formula & symmetry & case & functional & remark & result & lab value \\
\hline
Ti2HfCN2 & I4/mmm & neutral Hf-on-Ti antisite, 30-atom cell & DFT-PBE & - & density of states within about 0.4 eV of the Fermi level 0.341 states/eV per atom & - \\
(100) intermetallic VCrPt$_4$ surface & C2/m, #12 & d$_{slab}$ = 4.2 Å & MACE-MPA-0 (machine-learned potential) & not the ground state & surface energy 1.91 J/m² & - \\
(010) intermetallic WMo surface & Cmmm, #65 & d$_{slab}$ = 6.7 Å & DFT-PBE & - & surface energy 3.16 J/m² & - \\
GeSi$_2$ & P$\bar{1}$, #2 & neutral point defect $\mathrm{Va_{Si}}$ (site 3 of 4), Ge-rich environment, 24 atoms per supercell & DFT-PBE & - & formation energy 2.24 eV & - \\
AlAs$_3$Ga$_4$Sb$_2$ & Cm, #8 & - & DFT (r2SCAN) & - & formation energy -0.37 eV per atom & - \\
La1 O8 Sc1 Ta2 & Cm, No. 8 & Cu_{i}× defect, 24-atom simulation cell & DFT-PBE & doubtful & net spin moment of the cell 0.019 μB; largest spin moment on one atom 0.004 μB & - \\
hafnium tantalum carbide HfTaC$_2$ & R$\bar{3}$m, #166 & (10$\bar{1}$0)-oriented surface, d$_{slab}$ = 4.6 Å & DFT-PBEsol & - & surface energy 4.27 J/m² & - \\
BiSbSnTe$_4$ & R3m, #160 & - & rev-vdW-DF2 & doubtful: the gap is so narrow that the bands may be inverted & hole mass (harmonic mean over directions) 0.066 m_e & - \\
zinc cadmium gallium oxide ZnCdGa$_4$O$_8$ & F$\bar{4}$3m, #216 & - & DFT-PBEsol & doubtful & hole mass (harmonic mean over directions) 2.071 m_e & - \\
(010) CSi$_7$ surface & Cm, #8 & d$_{slab}$ = 7.3 Å & WC & doubtful: it includes the strain energy of another functional's geometry & surface energy 1.29 J/m² & - \\
WMo7N8 & Pmm2 & - & DFT (r2SCAN) & - & formation energy -0.49 eV per atom & - \\
(010) BC$_5$Li surface & Amm2, #38 & d$_{slab}$ = 11.5 Å & DFT-PBE & - & ionization energy 5.22 eV & - \\
hafnium zirconium oxide HfZrO$_4$ & I4$_1$/a, #88 & (110)-oriented surface, d$_{slab}$ = 5.4 Å & DFT-PBE & doubtful: it includes the strain energy of another functional's geometry & surface energy 1.58 J/m² & - \\
manganese antimonide MnSb & P6$_3$/mmc, #194 & (11$\bar{2}$0)-oriented surface, d$_{slab}$ = 8.0 Å & DFT (r2SCAN) & - & density of states within about 0.2 eV of the Fermi level 0.423 states/eV per atom; spin polarisation near the Fermi level 2.39 %; largest spin moment on one atom 3.804 μB & - \\
tin silicide SnSi$_3$ & P$\bar{4}$m2, #115 & point defect $\mathrm{Bi_{Sn}}$, 1 of 8 replaced & revPBE & - & substitution energy 1.11 eV & - \\
4H-CGe & - & neutral point defect $\mathrm{Va_{C}}$ (site 2 of 2), 32-atom simulation cell, -2% equibiaxial strain parallel to (0001) & HSE06+D3(BJ) & doubtful & net spin moment of the cell 0.500 μB; largest spin moment on one atom 0.143 μB & - \\
cubic AlAs & - & neutral point defect $\mathrm{Va_{As}}$, 54-atom supercell & hybrid DFT (HSE06) & - & calculated widest gap near the Fermi level 0.983 eV; calculated gap between filled and empty levels 0.000 eV; net spin moment of the cell 1 μB; largest spin moment on one atom 0.050 μB & undoped AlAs (F-43m): band gap = 2.16 eV \\
hafnium tin sulfide HfSnS$_4$ & Imma, #74 & - & DFT-PBEsol & doubtful & electron effective mass 0.26 electron masses & - \\
tuite (Ca$_3$O$_8$P$_2$) & - & - & DFT-PBE & - & calculated band gap 5.41 eV & - \\
silver lithium sulfide AgLiS & Cmcm, #63 & (100)-oriented surface, d$_{slab}$ = 4.5 Å & DFT (LDA) & - & mean distance to the nearest neighbour 2.328 Å; distance between the film's outermost nuclei 2.747 Å; shortest distance between two atoms 2.316 Å & - \\
Bi$_5$SbTe$_6$ & P3m1, #156 & neutral point defect $\mathrm{Va_{Bi}}$ (site 2 of 5), 36-atom supercell & optB88-vdW & - & largest spin moment on one atom 0.107 μB & - \\
intermetallic AgAu & P4/mmm, #123 & - & EAM (force field) & - & volume 16.8 Å³ per atom & - \\
magnesium cadmium zinc telluride MgCdZn$_2$Te$_4$ & Cm, #8 & (010)-oriented surface, d$_{slab}$ = 8.8 Å & MACE-MPA-0 (machine-learned potential) & - & surface energy 0.20 J/m² & - \\
(110) GeSiW surface & I4mm, #107 & d$_{slab}$ = 11.5 Å & SCAN & doubtful: it includes the strain energy of another functional's geometry & surface energy 2.30 J/m² & - \\
gallium fluoride GaF$_3$ & R$\bar{3}$c, #167 & point defect $\mathrm{Co_{Ga}}$, 1 of 8 replaced & DFT (r2SCAN) & - & net spin moment of the cell 4 μB; largest spin moment on one atom 3.123 μB & - \\
gallium chloride GaCl$_2$ & Pnna, #52 & (001)-oriented surface, d$_{slab}$ = 9.5 Å & DFT-PBEsol & - & electron affinity 3.25 eV & - \\
gallium selenide GaSe & - & point defect $\mathrm{Sn_{Ga}}$ in a sheet, 1 of 18 replaced & HSE06+D3(BJ) & - & electron affinity 3.64 eV & - \\
SSeW & Cm, #8 & - & rev-vdW-DF2 & doubtful & electron effective mass 0.52 electron masses & - \\
indium gallium selenide InGaSe$_2$ & R3m, #160 & freestanding sheet, 4-layer-thick film & PBE0@PBE & doubtful & ionization energy 5.65 eV & - \\
Ge$_2$N$_2$O & Cm, #8 & point defect $\mathrm{Cl_{O}}$, 1 of 6 replaced & DFT-PBEsol & doubtful & substitution energy 3.59 eV & - \\
GeSbScTe$_4$ & R3m, #160 & - & DFT-PBE & - & density of states within about 0.4 eV of the Fermi level 0.128 states/eV per atom & - \\
anatase (O$_2$Ti) & - & - & RPBE & - & calculated smallest direct gap 2.524 eV & smallest direct gap = 3.5 eV (anatase) \\